Simulation summary

Within PBE+rVV10L, CaCuP (P63/mmc) (remark: doubtful) is found to have a density of states within about 0.2 eV of the Fermi level of 0.095 states/eV per atom. Within HSE06@PBE, orthorhombic BN (boron nitride) (Fmm2, orthorhombic) (+3% biaxial (010) strain at constant perpendicular cell length) is found to have a theoretical smallest direct gap of 5.683 eV. In the lab, BN (hexagonal (layered), P63/mmc) shows a smallest direct gap of 6.42 eV (film, 300 K, photocurrent excitation spectroscopy). Within PET-OMAD-S (machine-learned potential), TiMo3 (Cmmm) (remark: without LO-TO splitting) is found to have a top optical phonon of 258 cm⁻¹. Within DFT-r2SCAN, hexagonal GeSc₂ (P6₃/mmc, hexagonal) is found to have a volume of 19.5 Å³ per atom. Within HSE06@PBE, HfSiC2 (R3m) (+2% uniaxial strain along [0001], other dimensions held) is found to have a theoretical band gap of 2.04 eV. rhombohedral LiS₂Sc (R3̄m, rhombohedral) (under 8 GPa pressure) was studied in DFT-HSE06, where its theoretical band gap equals 2.03 eV. cubic Al (aluminum) (Fm3̄m, cubic) (-1% biaxial strain parallel to (110)) was studied in PBE+D3(BJ) (remark: doubtful: the k-mesh, or the interpolation on it, may be too coarse), where its energy relative to the unstrained cell equals 0.829 meV/atom and its mean in-plane stress, positive in tension equals -1.087 GPa. B2 CuPd (+2.4% biaxial strain parallel to (001)) was studied in DFT-PBE, where its resistivity times mean free path, ρλ (along c) equals 9.570 10⁻¹⁶ Ω m², its energy relative to the unstrained cell equals 4.226 meV/atom and its mean in-plane stress, positive in tension equals 1.922 GPa. anti-CdI2-type silver oxide was studied in DFT-PBEsol, where its density equals 9.380 g/cm³, its mean distance to the nearest neighbour equals 2.294 Å, its lattice constant a equals 3.088 Å, its lattice constant c equals 4.967 Å and its mean distance from the O site to its 6 nearest neighbours equals 2.294 Å. Experiment gives it a = 3.072, c = 4.941 Å (anti-CdI2 type, high-temperature/high-pressure form). Experiment gives Ag2O (Pn-3m) a density of 7.14 g/cm³ (298 K). trigonal C₂Mo₂NTa (P3̄m1, trigonal) (keeping the Hf₂TaC₂N lattice) was studied in DFT-PBEsol, where its density of states within about 0.2 eV of the Fermi level equals 0.589 states/eV per atom, its Drude plasma energy (mean over directions) equals 5.242 eV, its Drude plasma energy (in the basal plane) equals 5.713 eV, its Drude plasma energy (along c) equals 4.142 eV, its resistivity times mean free path, ρλ (mean over directions) equals 8.733 10⁻¹⁶ Ω m² and its resistivity times mean free path, ρλ (in the basal plane) equals 7.324 10⁻¹⁶ Ω m². Within DFT-PBEsol, rock salt scandium nitride is found to have a density of states within about 0.4 eV of the Fermi level of 0.042 states/eV per atom, a shear modulus (Hill average) of 166.5 GPa, a Young's modulus (Hill average) of 396.7 GPa, an elastic constant C11 of 429.9 GPa, an elastic constant C12 of 106.3 GPa and an elastic constant C44 of 169.8 GPa. cubic GaRh (P2₁3, cubic) was studied in PET-OMAD-S (machine-learned potential), where its bulk modulus equals 177 GPa.